First-principles data

DFT-r2SCAN predicts that LBO (P1, No. 1) has a net magnetization of 0.00 μB/atom.

DFT-PBE gives RbReO4 (I41/a) a net magnetization of 0.00 μB/atom.

r2SCAN+rVV10 gives AgCrSe2 (R3m) a net magnetization of 0.00 μB/atom. In the lab, AgCrSe2 (R3m) shows a saturation moment per atom of 0.7 μB (hexagonal delafossite-type, polar R3m, single crystal, in a saturating field, pulsed-field magnetization).

DFT-r2SCAN predicts that EuY2S4 (I-42d) (remark: the magnetic order is undecided) has a net magnetization of 1.00 μB/atom.

r2SCAN+U gives VCuO₃ (C2/m, No. 12) a net magnetization of 0.00 μB/atom.

DFT-r2SCAN predicts that Lu2In3 (P4/m) has a net magnetization of 0.00 μB/atom.

DFT-r2SCAN predicts that ordered VSb₀.₅P₀.₅ (Cmcm, No. 63) has a net magnetization of 0.00 μB/atom.

DFT-PBE predicts that PdI₅Cl (Ima2, No. 46) has a net magnetization of 0.00 μB/atom.

DFT-r2SCAN gives SrZnCl4 (I41/a) a net magnetization of 0.00 μB/atom.

DFT-r2SCAN predicts that YLiNa₂F₆ (P2₁/c, No. 14) has a net magnetization of 0.00 μB/atom.

DFT-r2SCAN gives ZnBe5N4 (R3m) a net magnetization of 0.00 μB/atom.

DFT-PBE gives Zn₂CsF₅ (P6̄2m, No. 189) a net magnetization of 0.00 μB/atom.

DFT-r2SCAN gives Ca₂SiB₇ (Cmmm, No. 65) a net magnetization of 0.00 μB/atom.

r2SCAN+U gives NiMn12Cl20F6 (P-3) a net magnetization of 1.49 μB/atom.

r2SCAN+U gives MnKRbCl₅ (Pmmm, No. 47) a net magnetization of 0.00 μB/atom.

DFT-PBE gives potassium tetrachloridoferrate(III) (Ama2, No. 40) a net magnetization of 0.00 μB/atom.

DFT-r2SCAN gives CaSi₃ (I4/mmm, No. 139) a net magnetization of 0.00 μB/atom.

DFT-r2SCAN predicts that ordered Rb₀.₅Na₀.₅N₃ (I4/mcm, No. 140) has a net magnetization of 0.00 μB/atom.

HSE06+D3 gives barium disulfide (P6₃/mmc, No. 194) a net magnetization of 0.00 μB/atom.

r2SCAN+U predicts that MnK₂Br₆ (Fm3̄m, No. 225) has a net magnetization of 0.00 μB/atom.

r2SCAN+U gives CrMn₄LiO₆ (C2, No. 5) a net magnetization of 0.25 μB/atom.

DFT-r2SCAN predicts that AuKS₂ (P4/mbm, No. 127) has a net magnetization of 0.00 μB/atom.

DFT-r2SCAN predicts that BeZnGe₂N₄ (I4̄2m, No. 121) has a net magnetization of 0.00 μB/atom.

DFT-r2SCAN gives Au₆Cu₁₁Na₂ (R3̄m, No. 166) a net magnetization of 0.00 μB/atom.

r2SCAN+rVV10 gives Na2Be2GeSe (Pmma) a net magnetization of 0.00 μB/atom.

r2SCAN+rVV10 gives Ni₆MnGeTe (Cmcm, No. 63) (remark: the magnetic order is undecided) a net magnetization of 0.00 μB/atom.

DFT-PBE gives AuRhMg₄ (I4/mcm, No. 140) a net magnetization of 0.00 μB/atom.

r2SCANh gives LuCsO₂ (P6₃/mmc, No. 194) a net magnetization of 0.00 μB/atom.

DFT-r2SCAN predicts that HfKF₅ (Pnma, No. 62) has a net magnetization of 0.00 μB/atom.

DFT-PBE gives CuGdSi (P6₃/mmc, No. 194) a net magnetization of 2.36 μB/atom. Experiment gives CuGdSi (AlB2 type, P6/mmm) a saturation moment per atom of 2.3 μB.

r2SCAN+rVV10 predicts that SnBaTl₂S₄ (P2₁2₁2, No. 18) has a net magnetization of 0.00 μB/atom.

DFT-HSE06 gives FeBaLiSe₃ (C2/m, No. 12) a net magnetization of 0.00 μB/atom.